Computed values

In experiments on unstrained As (R-3m), the volume is 21.53 Å³/atom (diffraction). At the PET-OMat-S+D3(BJ) (machine-learned potential) level, gray As in #166 (under biaxial strain of +2.4% in the (0001) plane) shows a cell volume per atom of 21.8 Å3/atom.

At the PET-OMat-S (machine-learned potential) level, Mg2Hg2S3Te in #99 shows a second-order elastic constant C44 of 9.56 GPa, a ν_VRH of 0.369, a longitudinal wave velocity of the polycrystalline aggregate of 3.266 km/s, a transverse acoustic velocity vT in polycrystalline form of 1.490 km/s and an elastic Debye temperature θD of 174.6 K.

According to sX-LDA, Al3B2Sb5 in #119 (under biaxial strain of -4.5% in the (001) plane, other dimensions fixed) has a calculated lowest direct bandgap of 0.419 eV.

At the PET-OMat-S (machine-learned potential) level, NiCoZr2Si2 in #12 (uniaxial [100] strain of -0.75%) shows an E(ε) − E(0) of 0.691 meV atom⁻¹ and a σ_uniaxial (tensile > 0) of -1.894 GPa.

At the r2SCAN level, AgNi4Ir in #156 shows a formation energy of 0.20 eV atom⁻¹.

According to r2SCAN, La2IrO5 in I4/m (at 10 GPa) has a cell volume per atom of 13.9 Å3/atom.

At the r2SCAN level, Ga2Zn3Se6 in #146 (under biaxial strain of -1% in the (10-10) plane) shows an E(ε) − E(0) of 1.628 meV atom⁻¹ and a direction-averaged in-plane stress σip (positive for tension) of -0.998 GPa.

At the GFN1-xTB (tight binding) level, Mo3ZrS8 in #44 (under biaxial strain of -2% in the (010) plane) (remark: doubtful: it relaxed to a cell whose proportions differ from the given one's by over 8%) shows a calculated band gap of 0.02 eV.

According to MACE-MPA-0 (machine-learned potential), CrTaTi2 in #123 has a bulk modulus B of 152 GPa.

At the r2SCAN level, Ga2Pt4TiMg in #38 (in the MgScPt4Ga2 lattice) shows an electronic density of states near the Fermi level (within about 0.2 eV) of 0.348 states/eV per atom.

According to rVV10, C7H9NO2S in #1 (at 1 GPa) (remark: doubtful: the cell isn't fully relaxed) has an effective mass of electrons of 2.02 m_0.

At the PBEsol level, Y2ZrO2 in I4/mmm shows a bulk modulus B of 59 GPa.